Simulation summary

* UAsSe in #129: AM05 net magnetic moment μ 0.73 μB/atom; vs observed: saturation moment per atom = 0.43 μB (4.2 K, spontaneous moment from easy-axis magnetisation)
* HfAuMn in #107: DFT-PBEsol (remark: not the ground state) net magnetic moment μ 0.00 μB/atom